Calculated properties

Compound  Space group  Case  expt.  Method  Remark  Result
alpha-Ti  P6$_3$/mmc  -  resistivity 45.35 μΩ cm (single crystal, in the basal plane, 273 K), resistivity 48 μΩ cm (hexagonal, single crystal, along c, 298 K), electron–phonon coupling constant 0.38 (hcp)  GGA-PBEsol  -  resistivity from phonons at 300 K (in the basal plane) 50.32 μΩ cm; resistivity from phonons at 300 K (along c) 48.82 μΩ cm; electron-phonon coupling constant λ 0.602; electrons' mean free path at 300 K 2.616 nm
ZrCu  P4/nmm  -  ZrCu (amorphous): resistivity 178 μΩ cm (metallic glass)  GGA-PBEsol  -  resistivity from phonons at 300 K (in the basal plane) 15.70 μΩ cm; resistivity from phonons at 300 K (along c) 19.96 μΩ cm; electron-phonon coupling constant λ 0.378; electrons' mean free path at 300 K 6.735 nm
AlB2-type TiB$_2$  P6/mmm  -  resistivity 7 μΩ cm, resistivity 6.5 μΩ cm (single crystal, along c, 293 K)  r²SCAN  -  resistivity from phonons at 300 K (in the basal plane) 6.397 μΩ cm; resistivity from phonons at 300 K (along c) 8.086 μΩ cm; electron-phonon coupling constant λ 0.126; electrons' mean free path at 300 K 37.46 nm
hcp Zr  -  +2% biaxial strain in the (0001) plane, other dimensions held  unstrained Zr (P63/mmc): electron–phonon coupling constant 0.41 (empirical value); unstrained Zr (hexagonal, P63/mmc): resistivity 40 μΩ cm (273 K)  GGA-PBEsol  -  resistivity from phonons at 300 K (in the basal plane) 54.05 μΩ cm; resistivity from phonons at 300 K (along c) 46.84 μΩ cm; electron-phonon coupling constant λ 0.659; electrons' mean free path at 300 K 3.119 nm
Cu  -  +1.5% biaxial strain in the (001) plane  unstrained Cu (Fm-3m): electron–phonon coupling constant 0.13 (average over Fermi surface); unstrained Cu (fcc, Fm-3m): resistivity 1.7 μΩ cm (298 K), resistivity 1.7 μΩ cm (bulk)  r²SCAN  -  resistivity from phonons at 300 K (in the basal plane) 1.735 μΩ cm; resistivity from phonons at 300 K (along c) 1.756 μΩ cm; electron-phonon coupling constant λ 0.128; electrons' mean free path at 300 K 39.20 nm
NbP  P$\bar{6}$m2  -  NbP (I41md): resistivity 73 μΩ cm (300 K)  GGA-PBEsol  -  resistivity from phonons at 300 K (in the basal plane) 32.79 μΩ cm; resistivity from phonons at 300 K (along c) 16.69 μΩ cm; electron-phonon coupling constant λ 0.126; electrons' mean free path at 300 K 17.97 nm
TaSi$_2$C$_3$  P3m1  -  -  GGA-PBEsol  doubtful  resistivity from phonons at 300 K (in the basal plane) 178.2 μΩ cm; resistivity from phonons at 300 K (along c) 116.7 μΩ cm; electron-phonon coupling constant λ 0.975; electrons' mean free path at 300 K 1.360 nm
CaAl$_2$Ge$_2$  P$\bar{3}$m1  -  -  GGA-PBEsol  doubtful  resistivity from phonons at 300 K (in the basal plane) 44.57 μΩ cm; resistivity from phonons at 300 K (along c) 89.01 μΩ cm; electron-phonon coupling constant λ 0.195; electrons' mean free path at 300 K 14.55 nm
hcp Mg  -  -  resistivity 4.48 μΩ cm (hcp, in the basal plane, 298 K), resistivity 3.94 μΩ cm (single crystal, along c, 300 K), electron–phonon coupling constant 0.35 (empirical, from tunnelling, Tc and specific heat)  r²SCAN  -  resistivity from phonons at 300 K (in the basal plane) 4.397 μΩ cm; resistivity from phonons at 300 K (along c) 3.712 μΩ cm; electron-phonon coupling constant λ 0.230; electrons' mean free path at 300 K 26.93 nm
kotulskite (PdTe)  -  -  resistivity 61.7 μΩ cm (NiAs-type hexagonal, single crystal, 300 K, four-probe resistivity), electron–phonon coupling constant 0.7 (polycrystal, by McMillan's formula, McMillan formula from Tc and a Debye temperature of 200 K)  r²SCAN  -  resistivity from phonons at 300 K (in the basal plane) 31.96 μΩ cm; resistivity from phonons at 300 K (along c) 20.92 μΩ cm; electron-phonon coupling constant λ 0.744; electrons' mean free path at 300 K 4.831 nm
TiAl  P4/nmm  2 + 2 superlattice  TiAl (P4/mmm): resistivity 31 μΩ cm (295 K)  GGA-PBEsol  -  resistivity from phonons at 300 K (in the basal plane) 45.35 μΩ cm; resistivity from phonons at 300 K (along c) 45.70 μΩ cm; electron-phonon coupling constant λ 0.783; electrons' mean free path at 300 K 2.919 nm
Ag  -  -0.75% biaxial strain in the (001) plane  unstrained Ag (Fm-3m): resistivity 1.59 μΩ cm (bulk), electron–phonon coupling constant 0.1 (empirical, from tunnelling, Tc and specific heat); unstrained Ag (fcc, Fm-3m): resistivity 1.62 μΩ cm (293 K)  GGA-PBEsol  doubtful: the k-mesh, or the interpolation on it, may be too coarse  resistivity from phonons at 300 K (in the basal plane) 1.621 μΩ cm; resistivity from phonons at 300 K (along c) 1.625 μΩ cm; electron-phonon coupling constant λ 0.121; electrons' mean free path at 300 K 53.07 nm
rock-salt TiC  Fm-3m  -1.5% uniaxial strain along [111]  unstrained TiC (Fm-3m): resistivity 60 μΩ cm (298 K), resistivity 68.2 μΩ cm (298 K, 100% dense)  GGA-PBEsol  -  resistivity from phonons at 300 K (in the basal plane) 11.99 μΩ cm; resistivity from phonons at 300 K (along c) 10.81 μΩ cm; electron-phonon coupling constant λ 0.187; electrons' mean free path at 300 K 23.47 nm
PdSe  P63/mmc  -  -  r²SCAN  -  resistivity from phonons at 300 K (in the basal plane) 52.31 μΩ cm; resistivity from phonons at 300 K (along c) 30.07 μΩ cm; electron-phonon coupling constant λ 0.834; electrons' mean free path at 300 K 4.080 nm
Ir  -  +1.2% uniaxial strain along [001]  unstrained Ir (fcc, Fm-3m): resistivity 5.1 μΩ cm (293 K), electron–phonon coupling constant 0.35  r²SCAN  -  resistivity from phonons at 300 K (in the basal plane) 4.928 μΩ cm; resistivity from phonons at 300 K (along c) 4.831 μΩ cm; electron-phonon coupling constant λ 0.440; electrons' mean free path at 300 K 8.221 nm
TiWN$_2$  P$\bar{6}$m2  -  -  GGA-PBEsol  doubtful  resistivity from phonons at 300 K (in the basal plane) 22.92 μΩ cm; resistivity from phonons at 300 K (along c) 70.75 μΩ cm; electron-phonon coupling constant λ 0.119; electrons' mean free path at 300 K 13.72 nm
W$_2$VN$_3$  P$\bar{6}$m2  -  -  r²SCAN  doubtful  resistivity from phonons at 300 K (in the basal plane) 24.23 μΩ cm